With PBEsol, we obtain for monoclinic PdSnTeSe3 (P2_1) (-2% axial strain in the [010] direction) an atomic volume of 24.7 Å³/atom.
With PBEsol, we obtain for double perovskite Ba2ErNbO6 an atomic volume of 14.7 Å³/atom.
Calculations on orthorhombic Pb2Hg2S3Te (Pmmm) (lattice parameters set to Cd2Hg2S3Te values) with r2SCAN yield an average nearest-neighbour interatomic distance of 2.769 Å and a mean distance d_avg of the 6 nearest atoms from the Pb site of 2.833 Å.
With PBEsol, we obtain for monoclinic CuAgBiF8 (Cm) (-2.25% strain along the [100] axis, no transverse cell relaxation) a net magnetization of 0.09 μB per atom.
With WC, we obtain for ZnLa2C2 (I4/mmm) a DOS within ~0.2 eV of EF of 0.317 states/eV per atom.
Calculations on tetragonal Ru5CoNi2 (I4/mmm) with PET-OMat-S (machine-learned potential) yield a formation energy per atom of 0.19 eV atom⁻¹.
With r2SCAN, we obtain for rhombohedral Mn7Co (R-3m) (remark: doubtful) a formation energy per atom of 0.15 eV atom⁻¹.
With PET-OMAD-S+D3(BJ) (machine-learned potential), we obtain for monoclinic GeIBr2 (C2/m) (remark: without LO-TO splitting) a highest Γ-point phonon frequency of 310 1/cm.
With PET-OMat-S (machine-learned potential), we obtain for hexagonal Co4ZnGaN2 (P-6m2) a bulk modulus B of 186 GPa.
With rVV10, we obtain for monoclinic C2H6Zn (P2_1/c) (at 3 GPa) a CBM effective mass of 1.23 m0.
Calculations on HfSnSe4 (C2/m) with r²SCAN+D3(BJ) yield a calculated E_gap of 0.00 eV.
Calculations on tetragonal Ta2WMo5 (I4/mmm) with HSE06 yield a DOS within ~0.2 eV of EF of 0.372 states/eV per atom.
With HSE06, we obtain for ZrTi2N3 (I4/mmm) a DOS within ~0.2 eV of EF of 0.285 states/eV per atom.
With HSE06, we obtain for tetragonal Sr2IrO4 (P4/mmm) a net magnetization of 0.00 μB per atom. Measurements on Sr2IrO4 (K2NiF4 type) find a saturation moment per atom of 0.02 μB (in a saturating field, weak ferromagnetism of canted antiferromagnet, isothermal magnetisation).
Calculations on double perovskite La2ZnPtO6 with DD-RSH-CAM yield a calculated E_gap of 4.25 eV.
With PET-MAD-S 1.6 (machine-learned potential), we obtain for rhombohedral RbCuF6 (R-3m) a bulk modulus B of 21 GPa.
With r2SCAN, we obtain for orthorhombic SnZrO3 (Amm2) (biaxially strained by +1% in the (010) plane) a CBM effective mass of 0.38 m0.
Calculations on Ti8SiC3 (R-3m) (+1.2% biaxial strain in the (10-10) plane) with PET-OMat-S (machine-learned potential) yield an energy relative to the unstrained structure of 2.096 meV/atom and a ⟨σ∥⟩ (tension positive) of 1.817 GPa.
Calculations on monoclinic Li2Sn3GeTe6 (C2/m) with r2SCAN yield an atomic volume of 28.1 Å³/atom.
Calculations on tetragonal Ag5Cu4 (I4/mmm) with EAM (force field) yield a modulus of rigidity (Hill average) of 28.98 GPa, a Young's modulus (Voigt–Reuss–Hill average) of 80.15 GPa, a C11 of 146.7 GPa, a C12 of 81.61 GPa, a C13 of 111.2 GPa and a C33 of 130.0 GPa.
With GFN1-xTB (tight binding), we obtain for orthorhombic AlB4N3P2 (Fmm2) a CBM effective mass of 0.53 m0.
Calculations on orthorhombic LaRu2CP (Cmcm) with PBEsol yield a DOS within ~0.2 eV of EF of 0.350 states/eV per atom.
With r²SCAN+SOC, we obtain for La2SiO5 (C2/c) (+1.5% biaxial strain in the (001) plane) a hole eff. mass (directional harmonic avg.) of 2.199 m0, an energy relative to the unstrained structure of 3.232 meV/atom and a ⟨σ∥⟩ (tension positive) of 2.153 GPa.
With SCAN, we obtain for monoclinic TaNb3As4 (P2_1/m) (at 3 GPa) a DOS within ~0.4 eV of EF of 0.482 states/eV per atom.
With GFN1-xTB (tight binding), we obtain for monoclinic MoSe2 (C2/m) (at 2 GPa) (remark: doubtful: it relaxed to a cell whose proportions differ from the given one's by over 8%) a calculated E_gap of 0.00 eV. In experiments on MoSe2 (2H, P63/mmc) at ambient pressure, the band gap is 1.08 eV (300 K, photocurrent spectroscopy).
With TM, we obtain for AgInSeTe (R3m) (-1.2% biaxial strain in the (0001) plane) a DOS within ~0.2 eV of EF of 0.259 states/eV per atom, a Fermi velocity averaged over the Fermi surface of 3.318 10⁵ m/s, an energy relative to the unstrained structure of 1.873 meV/atom and a ⟨σ∥⟩ (tension positive) of -0.644 GPa.
With PBEsol, we obtain for hexagonal Ca3P2 (P6_3/mmc) an absorption edge at α = 10 μm⁻¹ of 2.198 eV, a reflectance at 589 nm of 30.02 %, a n at 589 nm of 3.391, an extinction coefficient at 589 nm of 0.320, a n at 193 nm of 1.260 and an extinction coefficient at 193 nm of 1.672.
With HLE16, we obtain for H3CdSI3 (P1) a CBM effective mass of 0.44 m0.
Calculations on Bi2Ge3S3Te3 (R3m) with MACE-MPA-0 (machine-learned potential) (remark: doubtful: it includes the strain energy of another functional's geometry) yield a formation energy per atom of -0.15 eV atom⁻¹.
Calculations on orthorhombic Nb6Mo5Ni (Immm) with r2SCAN yield an atomic volume of 16.3 Å³/atom.
With PBEsol, we obtain for monoclinic KHgO (C2/m) a ρ_calc of 5.711 g/cm^3, an average nearest-neighbour interatomic distance of 2.397 Å, a lattice constant a of 16.45 Å, a b of 3.521 Å, a c-axis length of 5.428 Å and a ∠(a, c) of the conventional cell of 108.9 degrees.
Calculations on orthorhombic Sr2Mg2SiGe (Pmc2_1) with AK13 yield an absorption edge at α = 10 μm⁻¹ of 1.802 eV, a reflectance at 589 nm of 46.80 %, an extinction coefficient at 589 nm of 1.544, a n at 193 nm of 0.821 and an extinction coefficient at 193 nm of 1.791.